| Compound | Symmetry | Method | Shear modulus G [GPa] | Modulus of elasticity in tension [GPa] | measured |
|---|---|---|---|---|---|
| ε-zirconium(II) hydride | - | r²SCAN | 27 | 75 | - |
| rhombohedral ZnGeB2O6 | R-3 | r²SCAN | 91 | 235 | - |
| monoclinic Cd2SbBr2 | P2_1 | r2SCAN+D4 | 11 | 29 | - |
| trigonal Ta2Zr | P-3m1 | r²SCAN | 33 | 92 | - |
| trigonal Sc7B2N5H2 | P3m1 | r²SCAN | 143 | 341 | - |
| trigonal In4MgPbTe4I4 | P3m1 | r2SCAN+rVV10 | 11 | 27 | - |
| tetragonal Ga3TlAs4 | I-42m | r2SCAN+rVV10 | 39 | 98 | - |
| hexagonal AlTa4C3 | P6_3/mmc | r²SCAN | 159 | 393 | shear modulus 132 GPa (β, 413 MAX phase), Young's modulus 324 GPa |
| MnGa3Nb11WO36 | P1 | r²SCAN | 57 | 144 | - |
| monoclinic GaZn3RbS5 | C2/c | r²SCAN | 24 | 61 | - |
| trigonal AlIr3FeLi | P3m1 | r²SCAN | 123 | 311 | - |
| Y4HfN5 | P-3m1 | r²SCAN | 135 | 327 | - |
| orthorhombic In2CuSr5 | Ima2 | r²SCAN | 12 | 31 | - |
| rhombohedral Zr3C2Cl2 | R-3m | r²SCAN | 32 | 80 | - |
| hexagonal Nb3AgS6 | P6_3/mcm | r²SCAN | 27 | 72 | - |
| orthorhombic MnNb2Zr3Ge3 | Immm | r²SCAN | 74 | 187 | - |
| orthorhombic tungsten silicide | Fddd | r²SCAN | 134 | 338 | WSi2 (I4/mmm): shear modulus 204 GPa, Young's modulus 467.9 GPa |
| CsTaF6 | R-3m | r²SCAN | 5 | 13 | - |
| CoNiSi2 | P21 | r²SCAN | 100 | 261 | - |
| Mg2Si2As3P | C2 | r²SCAN | 34 | 87 | - |
| orthorhombic CuK2SiO4 | Pca2_1 | r²SCAN | 31 | 80 | - |
| triclinic MoGa7ZnAg7Te4S12 | P1 | r²SCAN | 19 | 52 | - |
| hexagonal RuHf6Sb2 | P-62m | r²SCAN | 66 | 171 | - |
| trigonal ZrPbI6 | P-31c | r2SCAN+rVV10 | 7 | 17 | - |
| monoclinic Ti2TaNb2O19P3 | P2/c | r²SCAN | 75 | 187 | - |
| monoclinic Rh2Ni18O21 | C2/m | r2SCAN+U | 101 | 261 | - |
| orthorhombic Zn8CuCa7O16 | Pmn2_1 | GGA-PBEsol | 56 | 144 | - |
| trigonal Ge3SbTe2 | P3m1 | r²SCAN | 14 | 37 | - |
| monoclinic Au3Mg4Na3Sb2O12 | C2/m | r²SCAN | 57 | 148 | - |
| rhombohedral zinc tantalate | R3 | r²SCAN | 73.8 | 191 | - |
| K9HC13O(OH)8 | P1 | r2SCAN+rVV10 | 21 | 53 | - |
| tetragonal PaSiSe | I4/mmm | r²SCAN | 66 | 165 | - |